DFT results

[HSE06] lithium barium gallium sulfide LiBa₂GaS₄ (P2₁/m, #11): calculated band gap = 3.1 eV; vs experiment: band gap 3.54 eV (diffuse reflectance)
[HSE06] Zr₂ON₂ (Cm, #8): calculated band gap = 2.7 eV
[HSE06] thallium lanthanum neptunium selenide Tl₃La₂NpSe₆ (C2/m, #12): calculated band gap = 2.0 eV
[HSE06] francium rubidium lanthanum fluoride Fr₂RbLaF₆ (Fm3̄m, #225): calculated band gap = 7.4 eV
[HSE06] magnesium bismuth antimonide Mg₆Bi₃Sb (Cmc2₁, #36): calculated band gap = 0.8 eV
[HSE06] magnesium plutonium nitride Mg₄PuN₅ (I4/m, #87): calculated band gap = 2.3 eV
[r2SCAN+rVV10] rubidium promethium terbium telluride Rb₃PmTb₂Te₆ (C2/m, #12) (remark: 4f levels left out): calculated band gap = 1.6 eV
[HSE06] calcium magnesium vanadium oxide Ca₃Mg₂V₃O₁₂ (I4₁/acd, #142): calculated band gap = 2.1 eV
[HSE06] calcium yttrium sulfide Ca₃Y₄S₈ (C2/m, #12): calculated band gap = 0.0 eV
[HSE06] cesium thallium mercury selenide CsTlHg₂Se₄ (I222, #23): calculated band gap = 2.0 eV
[r2SCAN+rVV10] C₂₆H₄₀P₂ (P1̄, #2): calculated band gap = 3.6 eV
[HSE06] Cs₂NbO₄H (Cmc2₁, #36): calculated band gap = 5.4 eV
[r2SCAN] ordered Mg₂Sn₀.₅Ge₀.₅ (R3̄m, #166): calculated band gap = 0.2 eV
[HSE06] radium iron phosphide RaFe₂P₂ (I4/mmm, #139): calculated band gap = 0.1 eV
[HSE06] CrTe3 (P-1): calculated band gap = 0.1 eV; vs experiment: CrTe3 (P21/c): band gap 0.9 eV (monolayer, film, approximate, MBE-grown)
[HSE06] NaPtO(SO4) (C2/c): calculated band gap = 1.5 eV
[r2SCAN] intermetallic Sc₂PdCuGa₄ (Amm2, #38): calculated band gap = 0.0 eV
[HSE06] potassium sodium iron chloride K₃Na₃FeCl₈ (C2/m, #12): calculated band gap = 3.9 eV
[r2SCAN] Pu₃As₂N₂ (C2/m, #12): calculated band gap = 0.0 eV
[HSE06] copper nickel manganese selenide CuNiMnSe₃ (P2₁/m, #11): calculated band gap = 0.0 eV
[r2SCAN] NiInNbSe3 (P21/m): calculated band gap = 0.0 eV
[HSE06] Ga₂SeS₂ (I4₁md, #109): calculated band gap = 3.5 eV
[r2SCAN+rVV10] Rb2NaCuCl6 (Fm-3m): calculated band gap = 0.5 eV
[HSE06] CHAgO₂ (Pccn, #56): calculated band gap = 4.2 eV